Within GFN1-xTB (tight binding), zinc-blende SiGe (F-43m) is found to have a shear modulus (Hill average) of 39.21 GPa, a Young's modulus (Hill average) of 100.4 GPa and an energy relative to the P3m1 structure of -17.36 meV/atom.

monoclinic Ga$_2$S$_3$ (Cc) was studied in PBE, where its mean distance from the S site to its first shell of neighbours equals 2.334 Å.

39R-SiC (R3m) was studied in Vashishta (force field), where its volume equals 10.3 Å³ per atom. As measured, SiC (P3m1) has a volume of 10.35 Å³/atom (diffraction).

A nanosheet of BiAsSe$_2$Te (in the BiSbSe$_2$Te lattice) was studied in PBE, where its mean distance to the nearest neighbour equals 2.786 Å, its height between the outermost atoms equals 6.931 Å and its mean distance from the As site to its 6 nearest neighbours equals 2.896 Å.

tetragonal Cd$_3$F$_2$Br$_4$ (I4/mmm) (ε$_{biax}$ = +0.8% in the (001) plane) was studied in PBEsol, where its mean electronic relative permittivity equals 3.367.

Within MACE-MPA-0 (machine-learned potential), rhombohedral ordered Al$_{1.5}$Ga$_{0.5}$S$_3$ (R3) is found to have an energy of formation of -0.87 eV per atom.

trigonal ScAl$_5$N$_6$ (P3m1) was studied in PBEsol (remark: without LO-TO splitting), where its top optical phonon equals 829 cm⁻¹.

D03 Fe$_3$Ga (Fm$\bar{3}$m) was studied in r2SCAN, where its net moment equals 1.85 μB per atom.

Within LDA, tetragonal Ba$_2$TiSnO$_6$ (P4/mmm) (ε$_{biax}$ = -3% in the (110) plane) is found to have a strain normal to the (110) plane of 1.998 %.

delta-TiN was studied in PBEsol, where its density of states within about 0.2 eV of the Fermi level equals 0.420 states/eV per atom and its mean Fermi velocity equals 7.108 10⁵ m/s.

Within PBEsol, orthorhombic ordered Hf$_{0.25}$Zr$_{0.75}$O$_2$ (Pmm2) (-2.4% [010] uniaxial strain) is found to have a lattice constant a of 3.631 Å, a lattice constant b of 6.984 Å, a lattice constant c of 5.178 Å, a density of 7.338 g/cm³, a mean distance to the nearest neighbour of 2.061 Å and a shortest distance from O to its first shell of neighbours of 2.043 Å.

Within PET-OMat-S (machine-learned potential), orthorhombic SrCu$_2$O$_3$ (Cmmm) (at a pressure of 4.5 GPa) is found to have a lowest optical phonon at the zone centre (negative if imaginary) of 109.7 cm⁻¹.

Ge3Si3N8 (Imm2) was studied in PET-OMat-S+D3(BJ) (machine-learned potential), where its energy of formation equals -0.64 eV per atom.

monoclinic Co$_2$Ni$_2$GeSi$_3$ (Pm) (ε$_{biax}$ = +0.8% in the (001) plane) was studied in PET-OMat-S (machine-learned potential), where its volume equals 12.4 Å³ per atom.

Within PBEsol, cubic CoFe (Pm$\bar{3}$m) (at a pressure of 6 GPa) (remark: without LO-TO splitting) is found to have a top optical phonon of 269 cm⁻¹.

tetragonal CuAgCl$_2$ (P4/mmm) was studied in PBEsol, where its density equals 5.527 g/cm³, its mean distance to the nearest neighbour equals 2.629 Å, its lattice constant a equals 3.721 Å, its lattice constant c equals 5.259 Å and its mean distance from the Cu site to its 6 nearest neighbours equals 2.630 Å.